Calculated properties

HSE12s predicts that ScCoAgZn in Imm2 has an average volume per atom of 17 Å^3/atom.
DFT (PBEsol) gives Cu3InC in Pm-3m, #221 an average volume per atom of 13 Å^3/atom.
DFT (r2SCAN) predicts that MgCdSeTe in Cc, #9 has an average volume per atom of 31 Å^3/atom.
DFT-LDA gives InGa in P4/mmm, #123 an average volume per atom of 21 Å^3/atom.
SevenNet-l3i5 (machine-learned potential) gives BaScAl in P4/nmm, #129 (remark: doubtful: it relaxed to a cell whose proportions differ from the given one's by over 8%) an average volume per atom of 33 Å^3/atom.
hybrid DFT (HSE06) gives PtPdSn4 in P4/mmm, #123 an average volume per atom of 23 Å^3/atom.
DFT (r2SCAN) gives Hf2ZrRh in P4/mmm, #123 (uniaxial strain ε = +1.6% along [110]) an average volume per atom of 20 Å^3/atom.
When SrF2 (Fm-3m) is measured, the volume is 15.54 Å³/atom (diffraction). DFT (r2SCAN) predicts that cubic strontium fluoride in Fm-3m, #225 has an average volume per atom of 16 Å^3/atom.
DFT (r2SCAN) predicts that Sr2NbO4 in I4/mmm, #139 (uniaxial strain ε = +1% along [110]) has an average volume per atom of 15 Å^3/atom.
optB88-vdW+U gives KSrNb2O6 in P4/mmm, #123 an average volume per atom of 13 Å^3/atom.
When RuAs2 (Pnnm) is measured, the volume is 16.61 Å³/atom (diffraction). DFT (r2SCAN) predicts that löllingite-type ruthenium diarsenide has an average volume per atom of 17 Å^3/atom.
DFT (r2SCAN) gives RbCsCaH4 in I4mm an average volume per atom of 22 Å^3/atom.